## LaF3 in P63/m
LDA results
mean atomic volume: 15.8 Å³ per atom
experiment: LaF3 (P-3c1): volume = 13.80 Å³/atom (diffraction)